Simulation summary

HSE06 run on TiBiAl2O6 in R32, No. 155 finished: magnetization M = 0.10 μB/atom
PBE+D4 run on Bi2Te2S, sheet, +2% biaxial strain in its plane finished: CBM depth below vacuum = 4.72 eV
PBEsol run on cubic calcium ruthenium trioxide in Pm-3m, No. 221, in the SrRuO3 lattice finished: magnetization M = 0.37 μB/atom
PBEsol run on Sn2Zn3O5 in Imm2, No. 44 finished: formation energy = -1.38 eV per atom
PBEsol run on hcp Al in P63/mmc, started as hcp finished: cell volume per atom = 16.3 Å3/atom; vs experiment: Al (Fm-3m): volume = 16.60 Å³/atom (diffraction)
PBEsol run on Mn4GaAlB4 in C2/m, No. 12, biaxially strained by +0.5% in the (010) plane finished: density of states N(E) averaged over approximately EF ± 0.2 eV = 0.581 states/eV per atom, spin polarization P close to the Fermi level = 30.03 %, largest atomic spin magnetic moment = 0.459 μB
PBEsol run on 15R-silicon carbide, under biaxial strain of +1% in the (0001) plane, other dimensions fixed finished: calculated bandgap = 1.82 eV; vs experiment: unstrained SiC (15R, R3m): band gap = 2.99 eV (indirect)
MACE-MPA-0 (machine-learned potential) run on TiCrTe2 in P-3m1, No. 164 (remark: doubtful: it relaxed to a cell whose proportions differ from the given one's by over 8%; without LO-TO splitting) finished: highest optical phonon frequency at Γ = 185 cm^-1
r2SCAN run on Zr3Cu in Pm-3m, No. 221, -1.5% uniaxial deformation along [111] finished: cell volume per atom = 19.8 Å3/atom
CHGNet 0.3.0 (machine-learned potential) run on ordered W0.5Mo0.5O3 in P4/mmm, No. 123 finished: modulus of rigidity (Hill average) = 93.65 GPa, Hill-averaged Young's modulus = 242.8 GPa, elastic constant C11 = 322.2 GPa, elastic constant C12 = 226.7 GPa, elastic constant C13 = 49.41 GPa, elastic constant C33 = 493.4 GPa
RPBE run on CuAuO2 in R-3m, No. 166 (remark: doubtful: it includes the strain energy of another functional's geometry) finished: formation energy = 0.08 eV per atom
r2SCAN run on MnTiO2Br2 in Pmm2, No. 25 finished: largest atomic spin magnetic moment = 4.446 μB
PBEsol run on BaGeCO in R3m, No. 160 finished: density ρ = 5.033 g/cm3, average distance from each atom to its closest neighbor = 2.146 angstrom, a = 3.680 angstrom, unit cell dimension c = 20.08 angstrom, average of the 4 shortest interatomic distances from the Ba site = 2.656 angstrom
LDA run on germanium (Ge) in Ia-3, No. 206 finished: density of states N(E) averaged over approximately EF ± 0.2 eV = 0.229 states/eV per atom
PBEsol run on NbTi2MoN4 in P4/mmm, No. 123, under 6 GPa finished: density of states N(E) averaged over approximately EF ± 0.2 eV = 0.519 states/eV per atom
r2SCAN run on Au2Al in P63/mmc, No. 194 finished: cell volume per atom = 16.6 Å3/atom
rev-vdW-DF2 run on aluminum oxychloride (AlOCl) in Pmmn, No. 59 (remark: doubtful) finished: harmonic average of the effective mass of holes over crystal directions = 1.783 m₀
SevenNet-0 (machine-learned potential) run on Pb2SnSe3 in P-3m1, No. 164 finished: elastic constant C44 = 32.25 GPa, VRH Poisson's ratio = 0.310, longitudinal wave speed cL in a polycrystal = 3.031 km s⁻¹, polycrystalline shear wave velocity = 1.592 km s⁻¹, elastic Debye temperature θD = 171.8 K
PBEsol run on lanthanum oxide (La2O3) in P6/mmm, No. 191, initial space group P-62m (remark: doubtful: it includes the strain energy of another functional's geometry) finished: energy difference ΔE with respect to the P-3m1 phase = 247.3 meV per atom
PBE run on LuGaO3 in P63/mmc, -1.2% uniaxial strain along [1-100] finished: calculated bandgap = 2.42 eV
PBE run on tantalum disulfide (TaS2), 2D slab finished: work function φ = 5.02 eV
r2SCAN+D3(BJ) run on P-gold(I) bromide, biaxially strained by -1.2% in the (001) plane finished: me* = 0.65 m₀
RPBE run on niobium carbide (NbC) in P-6m2, No. 187 finished: density of states N(E) averaged over approximately EF ± 0.2 eV = 0.806 states/eV per atom, average band velocity magnitude at EF = 3.696 10⁵ m/s
PBE+D3(BJ) run on VSnS4 in P3m1, on the lattice of VSnSe4 finished: density of states N(E) averaged over approximately EF ± 0.2 eV = 0.572 states/eV per atom, spin polarization P close to the Fermi level = 93.06 %, largest atomic spin magnetic moment = 1.157 μB
LDA run on W3MoSe6Te2 in Pmm2, -1% uniaxial strain along [001] (remark: doubtful: the k-points may have missed a band edge, or a crossing of bands) finished: me* = 0.61 m₀
PBE run on Sn2Si3C5 in Cm, -2.4% uniaxial strain along [010] finished: cell volume per atom = 12.4 Å3/atom
r2SCAN run on tetragonal tungsten trioxide in P4/nmm, No. 129 finished: formation energy = -2.30 eV per atom; vs experiment: WO3 (P21/c): formation enthalpy = -201.45 kcal/mol (298 K, yellow form)
SevenNet-0 (machine-learned potential) run on Ru2PtAgAl4 in R-3m finished: cell volume per atom = 14.3 Å3/atom
r2SCAN run on thortveitite-type indium germanate, under 3 GPa finished: longest In bond length in the first coordination shell = 2.217 angstrom, ΔV/V0 = -2.015 %
SevenNet-0 (machine-learned potential) run on TiNbO4 in P21, No. 4 (remark: without LO-TO splitting) finished: highest optical phonon frequency at Γ = 656 cm^-1
PBE run on CdI2, sheet, +1% biaxial strain in its plane finished: me* = 0.50 m₀
PBE+D3(BJ) run on LiInO2 in P4/nmm, -1.5% biaxial strain in the (001) plane finished: softest optical mode frequency at q = 0 (negative if unstable) = 61.87 cm^-1